DFT results

Crystal & Space group & System & experimental value & Theory & Remark & Theoretical band gap [eV] \\
\hline
cubic Ba$_{3}$SiSe & Pm$\bar{3}$m, No. 221 & - & - & DFT-PBEsol & - & 0.00 \\
trigonal NbMoSe$_{3}$Te & P3m1, No. 156 & - & - & MS2 & - & 0.00 \\
rhombohedral Bi$_{2}$FeAlO$_{6}$ & R3, No. 146 & ε_[0001] = -0.5%, uniaxial & - & DFT-PBE & not the ground state & 1.03 \\
orthorhombic Ga$_{2}$AlN$_{3}$ & Immm, No. 71 & uniaxially strained by -3% along [100], zero transverse strain & Ga2AlN3 (alloy, P63mc): band gap 4.09 eV (film, photoluminescence peak) & DFT-PBE & - & 1.34 \\
monoclinic Al$_{6}$PAs$_{3}$Sb$_{2}$ & Cm, No. 8 & - & - & r2SCAN+rVV10 & - & 1.08 \\
monoclinic ordered NiSi$_{0.75}$Ge$_{0.25}$ & Pm, No. 6 & ε_[100] = +1%, uniaxial & - & DFT-PBEsol & - & 0.00 \\
Sc4O3S3 & P2/m & at 4 GPa & - & DFT-HSE06 & - & 0.85 \\
hexagonal La2O3 & P-3m1 & at 6 GPa & La2O3 (P-3m1) at ambient pressure: band gap 5.4 eV & PBE0@PBE & - & 6.41 \\
pyrite-type PdS$_{2}$ & Pa$\bar{3}$, No. 205 & - & PdS2 (Pbca): band gap 0.7 eV & optB88-vdW & - & 0.00 \\
VZrS2Se2 & P3m1 & - & - & PBE+D3(BJ) & - & 0.00 \\
Zn2HfSnO6 & R3 & -1.5% uniaxial strain along [0001], other dimensions held & - & HSE06@PBE & - & 4.38 \\
BiSbTe$_{3}$ & - & isolated sheet & - & DFT-r2SCAN & - & 1.04 \\